Simulation summary

crystal & symmetry & case & functional & remark & result & measured \\
\hline
Al₂GaInO₆ & R3m, rhombohedral & substitutional Si on the In site (Si(In)), 1 in 4 & HSE06 hybrid DFT & - & calculated largest spacing between adjacent energy levels near the Fermi level 3.727 eV; calculated electronic gap between occupied and empty levels 0.000 eV & - \\
Ge₇Si₃ & Cm, monoclinic & substitutional B on the Si site (B(Si)) (site 1 of 3), 1 in 9 & HSE06 hybrid DFT & - & calculated largest spacing between adjacent energy levels near the Fermi level 0.848 eV; calculated electronic gap between occupied and empty levels 0.000 eV & - \\
CuBS2 & I-42d & Fe substituting for B, 1 in 8 & HSE06 hybrid DFT & doubtful & calculated largest spacing between adjacent energy levels near the Fermi level 1.417 eV & CuBS2 (I-42d): optical gap = 3.61 eV (at an unstated temperature, by diffuse reflectance, on a powder) \\
stannite Cu2ZnSiTe4 & I-42m & - & HSE06 hybrid DFT & - & calculated largest spacing between adjacent energy levels near the Fermi level 1.161 eV; calculated electronic gap between occupied and empty levels 1.161 eV & band gap = 1.47 eV (tetragonal) \\
BiYO₂I₂ & P4mm, tetragonal & - & HSE06+D3(BJ) & - & calculated largest spacing between adjacent energy levels near the Fermi level 2.644 eV; calculated electronic gap between occupied and empty levels 2.644 eV & - \\
AuRb₅O₂Po & P4/mmm, tetragonal & - & HSE06 hybrid DFT & - & calculated largest spacing between adjacent energy levels near the Fermi level 2.226 eV; calculated electronic gap between occupied and empty levels 2.226 eV & - \\
Si₆Ge₅Sn & Pm, monoclinic & substitutional B on the Si site (B(Si)) (site 4 of 6), 1 in 24 & HSE06 hybrid DFT & doubtful: the k-mesh, or the interpolation on it, may be too coarse & calculated largest spacing between adjacent energy levels near the Fermi level 0.702 eV & - \\
InCuSiSe₄ & I-4, tetragonal & neutral In-on-Cu antisite defect (In(Cu)), 35-atom cell & HSE06 hybrid DFT & - & calculated largest spacing between adjacent energy levels near the Fermi level 1.232 eV; calculated electronic gap between occupied and empty levels 1.098 eV & - \\